At the r²SCAN level, C5TaTi4 [No. 87] (remark: without LO-TO splitting) shows a highest Γ-point phonon frequency of 706 cm⁻¹.

According to r2SCAN+rVV10, SnPO3F (tin(II) monofluorophosphate) [No. 14] (remark: without LO-TO splitting) has a highest Γ-point phonon frequency of 1187 cm⁻¹.

At the r²SCAN level, Tm(HCO2)3 (thulium formate) [No. 160] (remark: without LO-TO splitting) shows a highest Γ-point phonon frequency of 3080 cm⁻¹.

According to r2SCAN+U, AlF5Mn [No. 63] (remark: without LO-TO splitting) has a highest Γ-point phonon frequency of 733 cm⁻¹.

At the r2SCAN+U level, B2Mn4O25S6 [No. 147] (remark: without LO-TO splitting) shows a highest Γ-point phonon frequency of 1421 cm⁻¹.

According to r2SCAN+U+rVV10, F19O5V6 [No. 8] (remark: without LO-TO splitting) has a highest Γ-point phonon frequency of 1040 cm⁻¹.

According to r2SCAN+rVV10, HfS4Te [No. 10] (remark: has imaginary modes; without LO-TO splitting) has a highest Γ-point phonon frequency of 323 cm⁻¹.

According to r2SCAN+U, B7Co3IO13 [No. 161] (remark: without LO-TO splitting) has a highest Γ-point phonon frequency of 1359 cm⁻¹.

According to r2SCAN+U, CoCuF6Ga [No. 163] (remark: without LO-TO splitting) has a highest Γ-point phonon frequency of 498 cm⁻¹.

At the r2SCAN+rVV10 level, KF·2H2O [No. 26] (remark: without LO-TO splitting) shows a highest Γ-point phonon frequency of 3592 cm⁻¹.

According to r2SCAN+rVV10, AgCrP2Se6 [C2] (remark: without LO-TO splitting) has a highest Γ-point phonon frequency of 495 cm⁻¹.

According to r2SCAN+U, BaFe2O14P4 [No. 15] (remark: without LO-TO splitting) has a highest Γ-point phonon frequency of 1239 cm⁻¹.

At the r²SCAN level, ordered Zr0.5Ti0.5O2 [No. 18] (remark: without LO-TO splitting) shows a highest Γ-point phonon frequency of 791 cm⁻¹. Experimentally, Zr0.5Ti0.5O2 (zirconium titanate, Zr/Ti disordered, Pbcn) has a highest zone-centre phonon of 790 cm⁻¹ (powder, Raman spectroscopy).

At the r²SCAN level, Bi3InMo2O12 [No. 15] (remark: without LO-TO splitting) shows a highest Γ-point phonon frequency of 907 cm⁻¹.

According to r²SCAN, ScIn(BO3)2 [R-3] (remark: without LO-TO splitting) has a highest Γ-point phonon frequency of 1237 cm⁻¹.

According to r²SCAN, B2BaO7Sc2 [No. 155] (remark: without LO-TO splitting) has a highest Γ-point phonon frequency of 1240 cm⁻¹.

According to r2SCAN+rVV10, Bi6O12W [No. 148] (remark: without LO-TO splitting) has a highest Γ-point phonon frequency of 814 cm⁻¹.

According to r²SCAN, Sr5TaN4F2 [Amm2] (remark: has imaginary modes; without LO-TO splitting) has a highest Γ-point phonon frequency of 784 cm⁻¹.

At the r²SCAN level, N3Sc2Y [No. 164] (remark: without LO-TO splitting) shows a highest Γ-point phonon frequency of 634 cm⁻¹.

At the r²SCAN level, CuLa2O6Rh [No. 148] (remark: without LO-TO splitting) shows a highest Γ-point phonon frequency of 566 cm⁻¹.

At the r²SCAN level, SrAg2P4O12 [P4/nbm] (remark: without LO-TO splitting) shows a highest Γ-point phonon frequency of 1253 cm⁻¹.

According to r2SCAN+U, BaFeLa2S5 [No. 140] (remark: without LO-TO splitting) has a highest Γ-point phonon frequency of 363 cm⁻¹.

At the r²SCAN level, BiCu2F6 [No. 12] (remark: without LO-TO splitting) shows a highest Γ-point phonon frequency of 445 cm⁻¹.

At the r2SCAN+rVV10 level, Ba2InMnSe5 [No. 36] (remark: without LO-TO splitting) shows a highest Γ-point phonon frequency of 261 cm⁻¹.